Calculated properties

ecandrewsite (zinc metatitanate) | PBEsol+DMFT | calculated band gap: 3.98 eV; vs experiment: band gap = 3.1 eV
Ti3CoRh2 (P4/mmm, No. 123) | HISS | calculated band gap: 0.00 eV
Ti3IrRh2 (P4/mmm, No. 123) | HISS | calculated band gap: 0.00 eV
ScNbC2 (R-3m, No. 166) | MS2 | calculated band gap: 0.00 eV
AsVO4 (I41/amd) | HSE06 hybrid DFT | calculated band gap: 2.44 eV
NbAs2 (C2/m), -3% biaxial strain in the (100) plane | HISS+SOC | calculated band gap: 0.00 eV; vs experiment: unstrained NbAs2 (C2/m): band gap = 0 eV (a metal, no gap)
MgAlIn2 (I-4m2, No. 119) | DFT-LDA | calculated band gap: 0.00 eV
InAl2NP2 (I-4m2), +0.75% shear strain between [100] and [001] | DFT-LDA | calculated band gap: 0.19 eV
ordered AlAs0.5Sb0.5 (Pmn21, No. 31) | DSH | calculated band gap: 1.40 eV
ZnInAlS4 (I-4, No. 82), under biaxial strain of -3% in the (100) plane | DD-RSH-CAM | calculated band gap: 3.82 eV
WRu5 (P-62m, No. 189) | DFT-LDA | calculated band gap: 0.00 eV
SiGeO4 (I41md) | PBE0 | calculated band gap: 6.02 eV
ScWO4 (Cmmm, No. 65) | mBEEF | calculated band gap: 0.00 eV
BaMgPH (P63mc, No. 186), under biaxial strain of -3% in the (0001) plane | EV93 | calculated band gap: 1.47 eV
Cd2HgZn3S6 (P3m1) | revPBE0 | calculated band gap: 2.65 eV
BaPd4O8 (R-3m, No. 166) | PBEsol+SOC (remark: doubtful: a missing or small moment may come from starting with too little spin, or none) | calculated band gap: 0.00 eV